Task: estimate the PBEsol result for monoclinic Fe3 Si4 (C2/m) (AFM, alternating (010) planes).
Answer: atomic volume 12.4 Å³ per atom

Task: estimate the r2SCAN+D3(BJ) result for monoclinic K2 O9 Ti4 (C2/m) (external pressure of 4 GPa) (remark: doubtful).
Answer: electron effective mass 2.51 m_e

Q: What does PBEsol give for tetragonal Al1 Sc2 Zn1 (P4/mmm) (remark: without LO-TO splitting)?
A: The ω$_{max}$(Γ) is 279 1/cm.

Q: What does HSE06 give for tetragonal Al1 Na1 Se2 (I$\bar{4}$2d)?
A: The electron effective mass is 0.23 m_e.

Task: estimate the PBEsol result for monoclinic Br5 Li2 Ni1 (Cm).
Answer: ⟨d$_{NN}$⟩ (Ni site, 5-fold coordination) 2.397 Å

Task: estimate the PBEsol result for tetragonal Hf1 Mo1 N2 (P4/mmm).
Answer: atomic volume 10.6 Å³ per atom

Q: What does HSE06+D3(BJ) give for 1T-HfSe$_2$ (P$\bar{3}$m1)?
A: The atomic volume is 23.4 Å³ per atom.

Task: estimate the HSE06 result for rhombohedral O12 Tl6 W1 (R$\bar{3}$) ([11$\bar{2}$0]–[0001] shear strain: +6.75%).
Answer: computed E$_g$ 1.35 eV

Q: What does TASK give for tetragonal Ca1 O4 Sb2 (I4/mmm) (lattice parameters set to CaIn$_2$O$_4$ values) (remark: doubtful)?
A: The directionally averaged hole effective mass (harmonic mean) is 1.981 m_e.

Task: estimate the r²SCAN result for monoclinic Ga1 Nb1 O4 (C2/m) (biaxial ε$_∥$ = +4.5%, (001) plane).
Answer: unit-cell parameter a 13.08 Å, lattice parameter b 3.967 Å, c-axis length 6.463 Å, density ρ 4.735 g/cc, average nearest-neighbor distance ⟨d$_{NN}$⟩ 1.898 Å and smallest first-neighbour distance of niobium 1.802 Å
In the lab, Ga1 Nb1 O4 (C2/m) shows a = 12.66, b = 3.792, c = 6.615 Å (diffraction, on the paper's own axes).

Task: estimate the r²SCAN result for LiNbIrAl (P-42m).
Answer: atomic volume 14.8 Å³ per atom

Task: estimate the HSE06 result for ScGa2 (P6/mmm).
Answer: DOS within ~0.2 eV of E$_F$ 0.289 states/eV per atom and average band velocity magnitude at E$_F$ 7.881 10⁵ m/s

Q: What does r²SCAN give for rhombohedral Ca3 In1 Ni8 (R3m) (external pressure of 10 GPa)?
A: The atomic volume is 13.6 Å³ per atom.

Q: What does TM give for tetragonal Al4 Ga2 Hg1 La1 (P4/mmm)?
A: The computed E$_g$ is 0.00 eV.

Q: What does PBEsol give for orthorhombic Ge1 O4 Sr2 (Fddd) (uniaxially strained by +0.8% along [100])?
A: The electron effective mass is 0.39 m_e.

Task: estimate the PET-OMat-S (machine-learned potential) result for monoclinic ordered Cd$_{0.25}$Hg$_{0.25}$Zn$_{0.5}$Te (Cm).
Answer: bulk modulus 37 GPa

Q: What does PET-OMat-S (machine-learned potential) give for orthorhombic Ge1 Se2 Sn2 Te1 (Fmm2)?
A: The ΔH$_f$ is -0.31 eV/atom.

Task: estimate the optB86b-vdW result for monoclinic Ni6 Sn1 Sr2 (C2/m).
Answer: DOS within ~0.2 eV of E$_F$ 0.906 states/eV per atom

Task: estimate the r²SCAN result for monoclinic O8 Sn1 Ti3 (P2).
Answer: electron effective mass 1.57 m_e

Q: What does r²SCAN give for cubic N1 Pt1 V3 (Pm$\bar{3}$m)?
A: The atomic volume is 12.0 Å³ per atom.

Q: What does HSE06+D3 give for C7H5P (Pc) (+1% uniaxial strain along [010]) (remark: doubtful: the cell may not be fully relaxed)?
A: The electron effective mass is 2.17 m_e.

Q: What does vdW-DF2 give for α-CO (external pressure of 1.5 GPa)?
A: The computed E$_g$ (direct) is 5.550 eV.

Q: What does r²SCAN give for trigonal Nb5 Ta4 (P$\bar{3}$m1) (remark: without LO-TO splitting)?
A: The ω$_{max}$(Γ) is 200 1/cm.

Task: estimate the AM05 result for orthorhombic ordered Si$_{1.5}$Ge$_{0.5}$C (C222).
Answer: computed E$_g$ 0.00 eV

Task: estimate the PBEsol result for orthorhombic Co1 Ge3 Pd2 Zr3 (Amm2).
Answer: ΔH$_f$ -0.86 eV/atom

Q: What does SevenNet-0 (machine-learned potential) give for hexagonal Cd1 Ga2 Hf1 O6 (P$\bar{6}$m2) (remark: without LO-TO splitting)?
A: The ω$_{max}$(Γ) is 723 1/cm.

Task: estimate the N12 result for Cd3ZnS3Te (P3m1).
Answer: ΔH$_f$ -0.48 eV/atom

Q: What does r2SCAN+SOC give for cubic Al1 Co2 Fe1 (Fm$\bar{3}$m)?
A: The DOS within ~0.2 eV of E$_F$ is 0.258 states/eV per atom, the largest atomic spin magnetic moment is 2.898 Bohr magnetons and the largest absolute orbital contribution to an atom's magnetic moment is 0.039 Bohr magnetons.
In the lab, CoFe0.5Al0.5 (Pm-3m) shows an ordered moment of 2.68 μB (film, 10 nm, for Fe, 300 K, XMCD sum rules).

Task: estimate the mBJ result for tetragonal O4 Sb1 Yb1 (I4$_1$/amd) (remark: doubtful).
Answer: directionally averaged hole effective mass (harmonic mean) 2.181 m_e

Q: What does r²SCAN give for orthorhombic Cu3 In1 Pb1 S4 (Ama2)?
A: The ΔH$_f$ is -0.45 eV/atom.

Q: What does MACE-MPA-0 (machine-learned potential) give for orthorhombic ordered AlP$_{0.2}$As$_{0.6}$Sb$_{0.2}$ (C222) (C2-type order, 40% pairs of dissimilar atoms)?
A: The ΔH$_f$ is -0.42 eV/atom.

Task: estimate the r²SCAN result for Mg2HfBiO6 (R3) (+2.4% biaxial strain in the (0001) plane).
Answer: unit-cell parameter a 5.493 Å, c-axis length 14.09 Å, density ρ 7.201 g/cc, average nearest-neighbor distance ⟨d$_{NN}$⟩ 2.084 Å, smallest first-neighbour distance of bismuth 2.231 Å and d$_{max}$ from Bi to its first coordination shell 2.322 Å